First-principles data

Compound; Space group; Functional; Remark; Result; observed
Fe4CuP; P-3m1; DFT (r2SCAN); -; "largest atomic moment 2.81 μB; magnetisation 1.72 T; size of the spin polarisation at Fermi level 24 %; lead of parallel spins over the best other order 84.5 meV per magnetic atom"; -
Co3Mn5O12; R3; r2SCAN+U; -; "largest atomic moment 4.01 μB; magnetisation 0.47 T; lead of parallel spins over the best other order -37 meV per magnetic atom"; -
TiICl2; C2/m; r2SCAN+rVV10; -; "largest atomic moment 0.82 μB; magnetisation 0.10 T; lead of parallel spins over the best other order 4 meV per magnetic atom"; -
titanium oxybromide; Pmmn; DFT (r2SCAN); -; "largest atomic moment 0.66 μB; magnetisation 0.00 T; lead of parallel spins over the best other order -12 meV per magnetic atom"; -
Ni2RhTiO6; R3; DFT (r2SCAN); -; "largest atomic moment 1.47 μB; magnetisation 0.35 T; size of the spin polarisation at Fermi level 100 %; lead of parallel spins over the best other order 37 meV per magnetic atom"; -
Eu2O2Br; I4/mmm; DFT (PBE); -; "largest atomic moment 6.27 μB; magnetisation 1.39 T; size of the spin polarisation at Fermi level 100 %; lead of parallel spins over the best other order 1 meV per magnetic atom"; -
CaLaV2O6; P-1; r2SCAN+U; -; "largest atomic moment 1.37 μB; magnetisation 0.00 T; lead of parallel spins over the best other order -5.1 meV per magnetic atom"; -
TiVO2; R-3m; DFT (PBE); -; "largest atomic moment 1.63 μB; magnetisation 0.34 T; size of the spin polarisation at Fermi level 59 %"; -
EuCo2P2; I4/mmm; DFT (r2SCAN); -; "largest atomic moment 6.73 μB; magnetisation 1.23 T; size of the spin polarisation at Fermi level 37 %; lead of parallel spins over the best other order 3 meV per magnetic atom"; -
CaCoC; P42/mmc; DFT (r2SCAN); -; "largest atomic moment 1.66 μB; magnetisation 0.00 T; size of the spin polarisation at Fermi level 0.0 %; lead of parallel spins over the best other order -131 meV per magnetic atom"; -
potassium ferrite; P2_12_12_1; PBE+U; -; "largest atomic moment 3.56 μB; magnetisation 0.00 T; lead of parallel spins over the best other order -385 meV per magnetic atom"; KFeO2 (Pbca): ordered moment 3.91 μB (for Fe, neutron powder diffraction)
MgMn(BO3)2; R-3; r2SCAN+U; -; "largest atomic moment 2.66 μB; magnetisation 0.00 T; lead of parallel spins over the best other order -0.5 meV per magnetic atom"; -
FeCrCl2F4; P4_2nm; r2SCAN+U; -; "largest atomic moment 4.01 μB; magnetisation 0.20 T; lead of parallel spins over the best other order -22.6 meV per magnetic atom"; -
Sr7V2O11; I4/mmm; r2SCAN+U; the magnetic order is undecided; "largest atomic moment 0.81 μB; magnetisation 0.00 T; size of the spin polarisation at Fermi level 0.0 %; lead of parallel spins over the best other order 0.0 meV per magnetic atom"; -
KCoFeSe2; I-4m2; DFT (r2SCAN); the magnetic order is undecided; "largest atomic moment 3.26 μB; magnetisation 0.00 T; size of the spin polarisation at Fermi level 0.0 %; lead of parallel spins over the best other order -1 meV per magnetic atom"; -
HfTaCo2; Fm-3m; DFT (PBEsol); -; "largest atomic moment 0.90 μB; magnetisation 0.00 T; size of the spin polarisation at Fermi level 0.0 %; lead of parallel spins over the best other order -36 meV per magnetic atom"; -